At the r2SCAN meta-GGA level, hexagonal Ti₂Mn₃Si (P6₃/mmc, #194) shows a shear modulus of elasticity of 101 GPa and an elastic modulus (E) of 233 GPa.
At the r2SCAN meta-GGA level, tetragonal CoVSe₂ (P4̄m2, #115) shows a formation enthalpy of -0.60 eV atom⁻¹.
At the r2SCAN meta-GGA level, tetragonal ScZrPd (I4mm, #107) shows a mean atomic volume of 19.9 Å^3/atom.
At the r2SCAN+rVV10 fit to orders, Monte Carlo level, trigonal Cr₂S₂BrCl (P3m1, #156) (transition: Curie) shows a Curie temperature from energy mapping of 312 K.
At the r2SCAN meta-GGA level, triclinic AgMo₄O₆F₁₄ (P1̄, #2) shows a ρ of 3.68 g/cm^3, an energy above the convex hull of competing phases of 5 meV per atom and an E_coh of 4.58 eV atom⁻¹.
At the DFT-LDA level, hexagonal lithium borocarbide (P6̄m2, #187) shows a mean atomic volume of 7.3 Å^3/atom.
According to r2SCAN meta-GGA, ThNi3Pt2 (Amm2) (species: Sn) has an energy given off on taking up solid Sn of 0.5 eV per Sn atom and a weight gain in the first step of tin uptake of 29.7 %.
At the r2SCAN+rVV10 level, RbCuBr2 (I4/mcm) shows a formation enthalpy of -1.13 eV atom⁻¹.
According to r2SCAN0, YP3O9 (Cc) has a magnetic moment of 0.00 μB per atom.
At the r2SCAN+rVV10 level, CdCl2-type nickel chloride shows a mean atomic volume of 19.6 Å^3/atom. As measured, NiCl2 (R-3m) has a volume of 20.31 Å³/atom (diffraction).
At the r2SCAN+rVV10 level, tetragonal CaS·2H₂O (P4mm, #99) shows a ρ of 2.20 g/cm^3, an energy above the convex hull of competing phases of 57 meV per atom and an E_coh of 3.91 eV atom⁻¹.
At the r2SCAN+rVV10 with independent particles and HSE06's gap, at long wavelengths level, monoclinic RbTlSbF₅ (Cm, #8) (gap: HSE06, wavelength: 589, thickness: 500) shows a n(0) (IPA) of 1.73 and an independent-particle birefringence Δn in the long-wavelength limit of 0.048.
According to r2SCAN+rVV10, montebrasite (LiAl(PO₄)(OH)) has a formation enthalpy of -2.60 eV atom⁻¹.
According to r2SCAN+rVV10, hexagonal ZrSnMo₂S₆ (P6₃22, #182) has a formation enthalpy of -1.06 eV atom⁻¹.
At the r2SCAN meta-GGA level, monoclinic Na₂Ca₂ThO₅ (C2/m, #12) shows a mean atomic volume of 14.5 Å^3/atom.
According to r2SCAN meta-GGA, CaRhTeO6 (P312) (remark: the magnetic order is undecided) has a max. atomic moment of 0.50 Bohr magnetons, a net magnetization of 0.10 T and a lowest energy among non-FM spin configurations, referenced to FM of 0.0 meV per magnetic atom.
According to r2SCAN meta-GGA, tetragonal ReSiO₄ (I4₁md, #109) has an energy above the convex hull of competing phases of 260 meV per atom.
According to r2SCAN+rVV10, tetragonal Na₂CdSe₂ (P4̄m2, #115) has a formation enthalpy of -1.04 eV atom⁻¹.
According to HSE06 hybrid DFT, monoclinic Lu₂O₂(SeO₃) (P2₁/c, #14) has a theoretical energy gap of 5.29 eV.
According to r2SCAN+rVV10, rhombohedral rubidium tribromide (R3̄m, #166) has a ρ of 2.66 g/cm^3, an energy above the convex hull of competing phases of 114 meV per atom and an E_coh of 2.27 eV atom⁻¹.
At the r2SCAN+rVV10 level, RbFeBeAs2 (Pmmn) shows a ρ of 4.66 g/cm^3, an energy above the convex hull of competing phases of 42 meV per atom, an E_coh of 3.54 eV atom⁻¹ and a DOS(E_F) of 0.28 per eV per atom.
According to GGA-PBEsol, VO2 (Pbcn) has a formation enthalpy of -2.42 eV atom⁻¹. Measurements on VO2 (α) find a formation enthalpy of -715.5 kJ/mol, or -2.4718 eV/atom (298 K).
According to r2SCAN meta-GGA, SrLa2O4 (I-42d) has a formation enthalpy of -3.42 eV atom⁻¹.
At the r2SCAN+rVV10 level, orthorhombic lithium tetrafluoroborate (Cmcm, #63) (remark: without LO-TO splitting) shows a highest optical phonon frequency at Γ of 1174 1/cm.